Computed values

compound, symmetry, system, method, result, experimental value
ordered Cd0.75Zn0.25Se, "Cm, monoclinic", -, LDA, electron effective mass m* 0.05 mₑ, -
Sn2ZnMgO6, "R3, rhombohedral", -, PBEsol, c13 89.64 GPa; c33 219.1 GPa; c44 49.42 GPa; Poisson's ratio (Hill) 0.320; longitudinal sound speed in the polycrystalline material 6.240 km s⁻¹; v_t (polycrystal) 3.208 km s⁻¹, -
ramsdellite MnO2, Pnma, "+3% biaxial strain in the (001) plane, other dimensions held", PBE+U, magnetic moment per atom 0.00 μB/atom, -
lithium fluoride, "Fm-3m, cubic", +1.6% axial strain in the [001] direction, LDA, cell volume per atom 7.5 Å3/atom, unstrained LiF (Fm-3m): volume 8.17 Å³/atom (diffraction)